Simulation summary

1. fluorite-type platinum dialuminide, +2% biaxial strain in the (001) plane: PBE V/N 17.8 A^3/atom [experiment: unstrained PtAl2 (Fm-3m): volume = 17.20 Å³/atom (diffraction)]